First-principles data

Crystal	Space group	experiment	Theory	Remark	Result
CdI2-type TiCl2	-	-	HSEsol	-	volume 23.8 Å³ per atom
rock-salt EuS	-	C11 131 GPa (cubic, 77 K), C12 11 GPa (cubic, 77 K)	PBE0	-	isotropic shear modulus 36.5 GPa; isotropic Young's modulus 88.4 GPa; isotropic Poisson's ratio 0.210; elastic constant C11 122 GPa; elastic constant C12 15.4 GPa; elastic constant C13 15.4 GPa
wurtz-stannite Cu2MgSiS4	-	-	r2SCANh	-	formation energy -0.89 eV per atom
In4(P2S6)3	P21/c	-	vdW-DF-cx	-	formation energy -0.40 eV per atom
paraelectric SbSI	-	smallest direct gap 1.88 eV (paraelectric, along c, 298 K, E parallel to c, absorption edge)	PBE0	-	calculated least direct gap 3.16 eV
perovskite KCuF3	I4/mcm	-	r2SCAN+U	in its own antiferromagnetic order	magnetic moment 0.00 μB per atom
Ba2BiFeS5	Pnma, orthorhombic	-	r2SCAN	-	cohesive energy 4.29 eV per atom
ilmenite-type CoTiO3	-	electronic permittivity 4.08 (ilmenite, single crystal, along c, 300 K, far-infrared reflectivity fit)	HSE06+D3	D3 may have made this false	electronic permittivity 5.17